Computed values

r²SCAN0 predicts that Mg6S2Se3Te (P3m1) has a calculated largest spacing between adjacent energy levels near the Fermi level of 3.319 eV and a calculated energy gap between occupied and unoccupied states of 3.319 eV.
AM05 predicts that a Pb atom occupying a Bi lattice site (Pb_{Bi}) in α-BiFeO3 (1 in 6) has a calculated largest spacing between adjacent energy levels near the Fermi level of 0.277 eV and a calculated energy gap between occupied and unoccupied states of 0.000 eV.
HSE06 predicts that 2H-MoTe2 has a calculated largest spacing between adjacent energy levels near the Fermi level of 1.148 eV and a calculated energy gap between occupied and unoccupied states of 1.148 eV. Experimentally, it has a band gap of 1.0 eV (2H, indirect, bulk).
GFN1-xTB (tight binding) gives an As atom occupying a Se lattice site (As_{Se}) (site 1 of 4) in WMoS2Se2 (Pm) (1 in 8) a calculated largest spacing between adjacent energy levels near the Fermi level of 0.784 eV and a calculated energy gap between occupied and unoccupied states of 0.000 eV. Experiment gives WMoS2Se2 (alloy, P63/mmc) an optical gap of 1.74 eV (nanostructure, UV-Vis absorbance).
PBE0 gives a neutral Cl vacancy defect (Vac_{Cl}) in CsRbFCl (P4mm) (32-atom cell) a calculated largest spacing between adjacent energy levels near the Fermi level of 4.835 eV, a calculated energy gap between occupied and unoccupied states of 1.325 eV, a net spin magnetic moment per cell of 1 μ_B and a largest on-site spin moment of 0.013 μ_B.
PBE0@PBE predicts that GaAl2N3 (Cmc21) has a calculated largest spacing between adjacent energy levels near the Fermi level of 5.075 eV and a calculated energy gap between occupied and unoccupied states of 5.075 eV. Experiment gives GaAl2N3 (alloy, P63mc) a band gap of 4.87 eV (film, optical transmittance and reflectance).
PBEsol gives In2Ga5P7 (Imm2) a calculated largest spacing between adjacent energy levels near the Fermi level of 1.143 eV and a calculated energy gap between occupied and unoccupied states of 1.143 eV.
PBE gives SnSi3O8 (C2/m) a calculated largest spacing between adjacent energy levels near the Fermi level of 3.053 eV and a calculated energy gap between occupied and unoccupied states of 3.053 eV.
PBEsol predicts that a neutral In interstitial (In_{i}) in InGa6AlN8 (Pm) (32-atom cell) has a calculated largest spacing between adjacent energy levels near the Fermi level of 0.794 eV and a calculated energy gap between occupied and unoccupied states of 0.000 eV.
PBE0 predicts that a Lu atom occupying a Ba lattice site (Lu_{Ba}) in CaC2-type BaO2 (1 in 8) (remark: doubtful) has a calculated largest spacing between adjacent energy levels near the Fermi level of 3.739 eV.
PBE+D3(BJ) predicts that a F atom occupying a S lattice site (F_{S}) in a sheet of SnSSe (14.3% F) has a calculated largest spacing between adjacent energy levels near the Fermi level of 1.064 eV and a calculated energy gap between occupied and unoccupied states of 0.000 eV.
HSE06 gives a neutral Be vacancy in wurtzite BeTe (P63mc) (48-atom cell) a calculated largest spacing between adjacent energy levels near the Fermi level of 2.363 eV, a calculated energy gap between occupied and unoccupied states of 0.000 eV and a largest on-site spin moment of 0.168 μ_B. Measurements on undoped BeTe (zinc blende, F-43m) find a band gap of 2.8 eV (300 K, indirect, optical reflection).
HSE06@PBE gives a neutral Ga vacancy defect (Vac_{Ga}) (site 1 of 2) in InGa2AlO6 (Cm) (30-atom cell) a calculated largest spacing between adjacent energy levels near the Fermi level of 2.008 eV, a calculated energy gap between occupied and unoccupied states of 0.719 eV, a net spin magnetic moment per cell of 3 μ_B and a largest on-site spin moment of 0.352 μ_B.
HSE06@PBE predicts that a neutral S vacancy defect (Vac_{S}) (site 2 of 2) in Cd3S2Se (P3m1) (24-atom cell) has a calculated largest spacing between adjacent energy levels near the Fermi level of 1.564 eV and a calculated energy gap between occupied and unoccupied states of 1.564 eV.
LAK gives a neutral Si vacancy defect (Vac_{Si}) (4-fold site) in spinel Si3N4 (28-atom cell) a calculated largest spacing between adjacent energy levels near the Fermi level of 2.504 eV and a calculated energy gap between occupied and unoccupied states of 1.038 eV. In the lab, undoped Si3N4 (Fd-3m) shows a band gap of 5.05 eV.
mBJ predicts that Si3Ge (P-4m2) has a calculated largest spacing between adjacent energy levels near the Fermi level of 1.054 eV and a calculated energy gap between occupied and unoccupied states of 1.054 eV.
HSE06@PBE gives a neutral Tl-on-Ga antisite defect (Tl_{Ga}) in ZnTlGaO4 (R3m) (28-atom cell) a calculated largest spacing between adjacent energy levels near the Fermi level of 1.841 eV and a calculated energy gap between occupied and unoccupied states of 1.841 eV.
PBEsol+D3 gives a Cl atom occupying an O lattice site (Cl_{O}) (site 2 of 4) in Mg6ZnO7 (R-3m) (4.76% Cl) a calculated largest spacing between adjacent energy levels near the Fermi level of 1.717 eV and a calculated energy gap between occupied and unoccupied states of 0.000 eV.
LDA predicts that ZrGeTe4 (Cmc21) has a calculated largest spacing between adjacent energy levels near the Fermi level of 0.202 eV and a calculated energy gap between occupied and unoccupied states of 0.202 eV. Experimentally, it has an optical gap of 0.5 eV (roughly, an indirect gap, at room temperature, from a Tauc plot, on bulk flakes).
LDA predicts that rutile TiO2 (P42/mnm) (under -1% of biaxial strain in the (001) plane) has a calculated largest spacing between adjacent energy levels near the Fermi level of 1.723 eV and a calculated energy gap between occupied and unoccupied states of 1.723 eV. Measurements on unstrained TiO2 (rutile, P42/mnm) find a band gap of 3.01 eV.
PBE0 gives a Sb atom occupying a Se lattice site (Sb_{Se}) (site 1 of 2) in ordered CdS0.6Se0.4 (R3m) (16.7% Sb) (remark: doubtful: a missing or small moment may come from starting with too little spin, or none) a calculated largest spacing between adjacent energy levels near the Fermi level of 0.849 eV, a calculated energy gap between occupied and unoccupied states of 0.000 eV, a net spin magnetic moment per cell of 0.000 μ_B and a largest on-site spin moment of 0.000 μ_B.
HSE06 gives ordered Mg0.125Zn0.875O (P3m1) a calculated largest spacing between adjacent energy levels near the Fermi level of 2.654 eV and a calculated energy gap between occupied and unoccupied states of 2.654 eV.
PBEsol+D3 gives In2S3 (R-3c) a calculated largest spacing between adjacent energy levels near the Fermi level of 0.611 eV and a calculated energy gap between occupied and unoccupied states of 0.611 eV. In the lab, In2S3 (β, I41/amd) shows a band gap of 2.0 eV (direct).
HSE06 gives a neutral In vacancy in Cu2InAlO4 (C2/m) (under -0.5% of biaxial strain in the (001) plane (on the ordered crystal's own axes), 32-atom cell) a calculated largest spacing between adjacent energy levels near the Fermi level of 1.154 eV, a calculated energy gap between occupied and unoccupied states of 0.000 eV, a net spin magnetic moment per cell of 3 μ_B and a largest on-site spin moment of 0.380 μ_B.
HSE06@PBE predicts that a neutral Ge-on-Si antisite defect (Ge_{Si}) (next to 1 Ge and 3 Si) in ordered Si0.875Ge0.125 (P-43m) (32-atom cell) has a calculated largest spacing between adjacent energy levels near the Fermi level of 0.953 eV and a calculated energy gap between occupied and unoccupied states of 0.953 eV.
HSE06@PBE predicts that a neutral O vacancy defect (Vac_{O}) (site 3 of 4) in ordered Cd0.25Zn0.75O (P3m1) (32-atom cell) has a calculated largest spacing between adjacent energy levels near the Fermi level of 1.337 eV and a calculated energy gap between occupied and unoccupied states of 1.337 eV. Measurements on Cd0.25Zn0.75O (alloy, P63mc) find a band gap of 2.46 eV (film, near-band-edge luminescence).
HSE06@PBE gives a neutral Se vacancy defect (Vac_{Se}) in ordered AlTe0.5Se0.5 (R3m) (28-atom cell) a calculated largest spacing between adjacent energy levels near the Fermi level of 1.139 eV and a calculated energy gap between occupied and unoccupied states of 1.139 eV.
r2SCAN predicts that a Cl atom occupying an O lattice site (Cl_{O}) (next to 2 Ga and 1 Lu) in LuYGa2O6 (Imm2) (16.7% Cl) has a calculated largest spacing between adjacent energy levels near the Fermi level of 2.596 eV and a calculated energy gap between occupied and unoccupied states of 0.000 eV.
LAK gives ordered AlP0.5As0.5 (P-4m2) a calculated largest spacing between adjacent energy levels near the Fermi level of 1.996 eV and a calculated energy gap between occupied and unoccupied states of 1.996 eV.
HSE06@PBE predicts that a neutral S vacancy defect (Vac_{S}) (site 2 of 2) in 4H-ZnS (32-atom cell) has a calculated largest spacing between adjacent energy levels near the Fermi level of 2.208 eV and a calculated energy gap between occupied and unoccupied states of 2.208 eV. In the lab, undoped ZnS (4H, P63mc) shows a band gap of 3.85 eV.
PBE0@PBE gives MgZn5O6 (P31m) a calculated largest spacing between adjacent energy levels near the Fermi level of 3.605 eV and a calculated energy gap between occupied and unoccupied states of 3.605 eV.
HSE06@PBE predicts that t-Se has a calculated largest spacing between adjacent energy levels near the Fermi level of 1.741 eV and a calculated energy gap between occupied and unoccupied states of 1.741 eV. In experiments on it, the band gap is 1.74 eV (hexagonal, 300 K, direct).